Calculations on TiMoCoAl<sub>5</sub> (space group P4/mmm, #123) with SevenNet-l3i5 (machine-learned potential) yield a volume per atom of 15 Å^3/atom.
Calculations on TiReS<sub>2</sub>Te<sub>2</sub> (space group P-6m2, #187) with PBE+D3(BJ) yield a ρ<sub>calc</sub> of 7.251 g/cm³, an average nearest-neighbour interatomic distance of 2.576 Å, an a-axis lattice constant of 3.384 Å, a cell length c of 12.78 Å and a ⟨d⟩ from the Ti site to its 6 NNs of 2.740 Å.
Calculations on CrTi2HfN4 (space group P2/m) (+1.6% biaxial strain in the (001) plane) with DFT (LDA) yield an a-axis lattice constant of 5.192 Å, a lattice parameter b of 3.065 Å, a cell length c of 5.134 Å, a ρ<sub>calc</sub> of 8.281 g/cm³, an average nearest-neighbour interatomic distance of 2.101 Å and a shortest Cr nearest-neighbour distance of 2.112 Å.
Calculations on a 2D slab of Bi<sub>2</sub>SeTe<sub>2</sub> with DFT-r2SCAN yield a theoretical bandgap energy of 1.1 eV.
With DFT-PBEsol, we obtain for Cd4ZnSe2Te3 (space group Imm2) a direction-averaged hole mass m<sub>h</sub> (harmonic mean) of 0.135 m₀.
With SCAN, we obtain for Ge-I a volume per atom of 23 Å^3/atom. In the lab, it shows a volume of 22.64 Å³/atom (298 K, diffraction).
Calculations on Ti<sub>2</sub>NbAl<sub>5</sub> (space group Pmm2, #25) with DFT-PBE yield an E<sub>f</sub> of -0.4 eV/atom.
Calculations on AuCu2 (space group P-3m1) (-3% uniaxial strain along [0001], other dimensions held) with DFT (LDA) yield an average nearest-neighbour interatomic distance of 2.473 Å, a shortest Cu nearest-neighbour distance of 2.398 Å and a distance from Cu to its farthest first-shell neighbor of 2.720 Å.
With GLLB-SC, we obtain for CaCN2 (space group R-3m) an average electron effective mass of 0.61 m₀.
Calculations on B20 MnSi with MACE-MPA-0 (machine-learned potential) yield a volume per atom of 12 Å^3/atom. In the lab, it shows a volume of 11.84 Å³/atom (diffraction).
Calculations on ordered Cd<sub>0.5</sub>Zn<sub>0.5</sub>S (space group P3m1, #156) with DFT-PBEsol (remark: doubtful) yield a mean high-frequency relative permittivity of 6.248 and a n<sub>∞</sub> (orientational average) of 2.500.
With DFT-PBE, we obtain for HfWO<sub>5</sub> (space group Pmn2<sub>1</sub>, #31) (remark: doubtful) a direction-averaged hole mass m<sub>h</sub> (harmonic mean) of 1.694 m₀.